{"formula": "GeF4", "sg": "I-43m", "xc": "PET-OMat-S+D3(BJ) (machine-learned potential)", "volume [A^3/atom]": 16.6, "experiment": "volume = 16.50 Å³/atom (diffraction)"}
{"formula": "AlN", "sg": "F-43m", "case": "-3% biaxial strain in the (001) plane", "xc": "mBEEF", "volume [A^3/atom]": 10.0, "experiment": "unstrained AlN (P63mc): volume = 10.43 Å³/atom (diffraction)"}
{"formula": "LiSe2", "sg": "P21/c", "xc": "r²SCAN", "volume [A^3/atom]": 24.1}
{"formula": "ZrSe2", "sg": "I-42d", "xc": "r²SCAN", "volume [A^3/atom]": 34.1}